{"compound": "Ca3ZnMnO6", "space_group": "R-3c", "system": "Co substituting for Zn, 1 in 4", "method": "HSE06", "remark": "not the ground state; doubtful", "computed widest gap near the Fermi level [eV]": 3.430}
{"compound": "Rb2TiCl4Br2", "space_group": "I4/mmm", "method": "PBEsol", "computed widest gap near the Fermi level [eV]": 1.718, "computed gap between filled and empty levels [eV]": 1.718}
{"compound": "orthorhombic Ba2In2O5", "space_group": "Ima2, no. 46", "system": "Ti_In (4-fold site), 1/8 substitution", "expt.": "Ba2In2O5 (Ima2): optical gap 2.94 eV (at an unstated temperature, by diffuse reflectance spectroscopy, on a polycrystal)", "method": "MS-PBEl", "computed widest gap near the Fermi level [eV]": 1.037, "computed gap between filled and empty levels [eV]": 0.000}
{"compound": "YGaF6", "space_group": "Fm-3m", "system": "neutral Ga vacancy, 32-atom cell", "method": "HSE06", "computed widest gap near the Fermi level [eV]": 7.144, "computed gap between filled and empty levels [eV]": 0.816, "net spin moment of the cell [μB]": 3, "largest spin moment on one atom [μB]": 0.510}
{"compound": "monoclinic Cu2SO5", "space_group": "C2/m, no. 12", "system": "Bi_Cu (4-fold site), with 25% bismuth", "method": "HISS", "remark": "doubtful", "computed widest gap near the Fermi level [eV]": 2.475}
{"compound": "SnPtO4", "space_group": "I41md", "system": "Fe substituting for Pt, 25% Fe", "method": "HSEsol", "remark": "doubtful: the moment doesn't fit the electron count, so bands are partly filled on this k-mesh", "computed widest gap near the Fermi level [eV]": 1.899, "computed gap between filled and empty levels [eV]": 0.000, "net spin moment of the cell [μB]": 5.5, "largest spin moment on one atom [μB]": 4.174}
{"compound": "orthorhombic AgNCO", "space_group": "Cmcm, no. 63", "system": "Cl_O, with 25% chlorine", "expt.": "undoped AgNCO (Cmcm): optical gap 4.0 eV (optical)", "method": "LDA", "computed widest gap near the Fermi level [eV]": 2.451, "computed gap between filled and empty levels [eV]": 0.000}
{"compound": "YPS", "space_group": "Pnma", "system": "Sr substituting for Y (site 2 of 2), 1 in 16", "method": "HSE06", "computed widest gap near the Fermi level [eV]": 0.422, "computed gap between filled and empty levels [eV]": 0.000}
{"compound": "MgZn3S2Te2", "space_group": "P3m1", "method": "HSE06", "computed widest gap near the Fermi level [eV]": 1.029, "computed gap between filled and empty levels [eV]": 1.029}
{"compound": "rhombohedral Mg5ZnO6", "space_group": "R32, no. 155", "system": "neutral V_Mg (site 1 of 2), cell size N_atoms = 48", "method": "HSE06", "computed widest gap near the Fermi level [eV]": 3.557, "computed gap between filled and empty levels [eV]": 0.000, "net spin moment of the cell [μB]": 0.000, "largest spin moment on one atom [μB]": 0.399}
{"compound": "trigonal CsHgAlF6", "space_group": "P312, no. 149", "system": "neutral Hg_i, cell size N_atoms = 27", "method": "HSE06", "computed widest gap near the Fermi level [eV]": 3.615, "computed gap between filled and empty levels [eV]": 3.615}
{"compound": "rhombohedral MgZn3S2Se2", "space_group": "R3m, no. 160", "method": "v2-sregTM", "computed widest gap near the Fermi level [eV]": 1.825, "computed gap between filled and empty levels [eV]": 1.825}
{"compound": "tetragonal BaBr2F8", "space_group": "I-4, no. 82", "system": "Cl_F (site 2 of 4), 1/32 substitution", "method": "LDA", "computed widest gap near the Fermi level [eV]": 2.786, "computed gap between filled and empty levels [eV]": 2.786}
{"compound": "triclinic Pb6SSe2Te3", "space_group": "P1, no. 1", "method": "HSE06", "computed widest gap near the Fermi level [eV]": 0.806, "computed gap between filled and empty levels [eV]": 0.806}
{"compound": "2H-SiC", "space_group": "P63mc", "system": "Pb substituting for Si, 6.25% Pb", "expt.": "undoped SiC (2H, P63mc): band gap 3.2 eV", "method": "HSE06", "computed widest gap near the Fermi level [eV]": 3.193, "computed gap between filled and empty levels [eV]": 3.193}
{"compound": "LuTaN2O", "space_group": "Pmc21", "system": "neutral N vacancy (site 2 of 3), 40-atom cell", "method": "PBEsol", "computed widest gap near the Fermi level [eV]": 1.363, "computed gap between filled and empty levels [eV]": 0.000}
{"compound": "thoreaulite (Ta2SnO6)", "method": "HISS", "computed widest gap near the Fermi level [eV]": 3.402, "computed gap between filled and empty levels [eV]": 3.402}
{"compound": "Pb5Ge3O11", "space_group": "P3", "system": "Sb substituting for Pb (site 7 of 9), 1 in 15", "expt.": "undoped Pb5Ge3O11 (P3): band gap 3.2 eV (single crystal, approximate)", "method": "PBEsol", "computed widest gap near the Fermi level [eV]": 2.166, "computed gap between filled and empty levels [eV]": 0.000}
{"compound": "Bi2Se3O10", "space_group": "C2/c", "system": "Ni substituting for Se (3-fold site), 1 in 6", "method": "DD-RSH-CAM", "remark": "doubtful", "computed widest gap near the Fermi level [eV]": 2.909}
{"compound": "zinc-blende InP", "space_group": "F-43m", "system": "Na substituting for In, 1 in 16", "expt.": "undoped InP (cubic (-43m), F-43m): band gap 1.35 eV", "method": "HSE06", "computed widest gap near the Fermi level [eV]": 1.251, "computed gap between filled and empty levels [eV]": 0.000}
{"compound": "Bi2OS2", "space_group": "Ibam", "system": "As substituting for Bi, 1 in 12", "expt.": "Bi2OS2 (P4/nmm): optical gap 0.99 eV (from a Tauc plot that assumes a direct transition, at an unstated temperature, by diffuse reflectance, on a powder)", "method": "DD-PBE0", "computed widest gap near the Fermi level [eV]": 2.168, "computed gap between filled and empty levels [eV]": 2.168}
{"compound": "HfZrSn2S8", "space_group": "I-4m2", "system": "neutral Hf interstitial, 24-atom cell", "method": "GW (G₀W₀@r2SCAN)", "remark": "doubtful", "computed widest gap near the Fermi level [eV]": 0.415, "computed gap between filled and empty levels [eV]": 0.415}
{"compound": "ZrMoO5", "space_group": "C2/c", "system": "N substituting for O (site 2 of 3), 5% N", "method": "HSE06", "remark": "doubtful: it relaxed to a cell whose proportions differ from the given one's by over 8%", "computed widest gap near the Fermi level [eV]": 2.767, "computed gap between filled and empty levels [eV]": 2.767, "net spin moment of the cell [μB]": 1, "largest spin moment on one atom [μB]": 0.853}
{"compound": "orthorhombic Na3PuO4", "space_group": "Fmmm, no. 69", "method": "HISS", "computed widest gap near the Fermi level [eV]": 3.654, "computed gap between filled and empty levels [eV]": 3.654, "largest spin moment on one atom [μB]": 2.729}
{"compound": "ordered MoS0.5Te1.5", "system": "Se_Te (site 2 of 3) in a sheet, 1/18 substitution", "method": "HSE12", "computed widest gap near the Fermi level [eV]": 1.722, "computed gap between filled and empty levels [eV]": 1.722}
{"compound": "orthorhombic K2AuP", "space_group": "Cmcm, no. 63", "system": "Hg_Au, 1/8 substitution", "method": "PBEsol", "computed widest gap near the Fermi level [eV]": 0.747, "computed gap between filled and empty levels [eV]": 0.000}
{"compound": "Bi4V2O11", "space_group": "P-1", "system": "W substituting for V, 1 in 4", "method": "HSE06", "remark": "doubtful", "computed widest gap near the Fermi level [eV]": 2.439}
{"compound": "orthorhombic MgCd2SSe2", "space_group": "Cmc2_1, no. 36", "system": "Bi_Se, 1/12 substitution", "method": "SCAN0", "remark": "doubtful", "computed widest gap near the Fermi level [eV]": 1.527, "computed gap between filled and empty levels [eV]": 1.527}
{"compound": "M'-YTaO4", "space_group": "P2/c, no. 13", "expt.": "optical gap 5.1 eV (at an unstated temperature, from absorption and luminescence, on a powder)", "method": "GW (G₀W₀@HSE06)", "computed widest gap near the Fermi level [eV]": 6.305, "computed gap between filled and empty levels [eV]": 6.305}
{"compound": "orthorhombic SbAsS3", "space_group": "Pnma, no. 62", "system": "Br_S (2-fold site), 1/24 substitution", "expt.": "SbAsS3 (amorphous): optical gap 1.93 eV (film, 298 K, indirect allowed Tauc fit, as-prepared, optical transmission)", "method": "HSE06+D3(BJ)", "computed widest gap near the Fermi level [eV]": 1.163, "computed gap between filled and empty levels [eV]": 0.000}
{"compound": "monoclinic ZrS3", "space_group": "P2_1/m, no. 11", "system": "Cd_Zr, 1/8 substitution", "expt.": "undoped ZrS3 (P21/m): band gap 1.91 eV", "method": "DD-r2SCANH", "computed widest gap near the Fermi level [eV]": 1.331}
{"compound": "ilmenite-type ZnSnO3", "space_group": "R-3", "system": "In substituting for Zn, 1 in 8", "expt.": "undoped ZnSnO3 (R-3): band gap 3.7 eV (powder, optical absorption)", "method": "PBEsol", "computed widest gap near the Fermi level [eV]": 1.184, "computed gap between filled and empty levels [eV]": 0.000}